First-principles data

Calculations on Sb substituting for Hg in CsLiHgTe2 (space group I-4m2) (1 in 5) with PBEsol yield a net spin magnetisation per cell of 0.925 μ_B and a maximum atom-resolved spin moment of 0.184 μ_B.
Calculations on a neutral Sb vacancy in LiAcSbH (space group P3m1) (32-atom cell) with BLYP (remark: doubtful: the moment doesn't fit the electron count, so bands are partly filled on this k-mesh) yield a net spin magnetisation per cell of 0.726 μ_B and a maximum atom-resolved spin moment of 0.029 μ_B.
Calculations on monoclinic In$_2$AlAs$_2$Sb (space group Cm, no. 8) with PBEsol yield a mean atomic volume of 28.2 Å³/atom.
Calculations on cubic PtSbAs (space group P2$_1$3, no. 198) with HSE06 yield a theoretical E$_g$ of 0.33 eV.
With r²SCAN, we obtain for the (100) face of triclinic Ta$_8$Nb$_5$ (space group P$\bar{1}$, no. 2) (5.2 Å thick film) a N(E) within ~0.2 eV of E$_F$ of 1.221 states/eV per atom.
Calculations on tetragonal CoNi$_4$Cu (space group P4/mmm, no. 123) with r²SCAN (remark: without LO-TO splitting) yield a highest-frequency Γ mode without LO–TO splitting of 290 cm-1.
With r²SCAN, we obtain for a neutral V$_\text{Ba}$ center (10-fold site) in orthorhombic Ba$_2$MnS$_3$ (space group Pnma, no. 62) (48-site supercell, all Δμ = 0 relative to the elemental phases) (remark: not the ground state) an energy of formation of 6.40 eV.
Calculations on the (010) face of orthorhombic ordered MgS$_{0.2}$Se$_{0.8}$ (space group Immm, no. 71) (5.4 Å thick film) with sX-LDA yield an E$_{vac}$ − E$_{CBM}$ of 3.27 eV.
Calculations on a Co$_\text{Ni}$ center in hexagonal Mg$_5$Ni (space group P$\bar{6}$2m, no. 189) (site fraction 1/6) with PBEsol+SOC (remark: doubtful) yield a net spin magnetisation per cell of 0.871 μ_B.
Calculations on tetragonal Pb$_2$CdSnTe$_4$ (space group P4mm, no. 99) with LDA (remark: doubtful: it includes the strain energy of another functional's geometry) yield an E$_f$ of -0.27 eV/atom.
Calculations on zircon-type LuVO$_4$ with MS-PBEl yield a theoretical E$_g$ of 3.38 eV. When it is measured, the optical gap is 3.76 eV (at an unstated temperature, by optical absorption, on a single crystal).
Calculations on monoclinic Si$_7$C$_3$ (space group Cm, no. 8) with SG4 yield a N(E) within ~0.4 eV of E$_F$ of 0.196 states/eV per atom.
With r²SCAN, we obtain for tetragonal ErTiSi (space group P4/nmm, no. 129) (remark: doubtful) a mean atomic volume of 20.6 Å³/atom.
With PET-OMat-S (machine-learned potential), we obtain for monoclinic BaCaCo$_5$Ge$_4$ (space group Cm, no. 8) a mean atomic volume of 18.1 Å³/atom.
Calculations on a sheet of ZnBr$_2$ with HISS yield a valence band maximum below the vacuum level of 8.32 eV.
Calculations on the (100) face of tetragonal RhPt$_3$ (space group I4/mmm, no. 139) (3.9 Å thick film) with PBEsol (remark: doubtful) yield a N(E) within ~0.2 eV of E$_F$ of 1.436 states/eV per atom.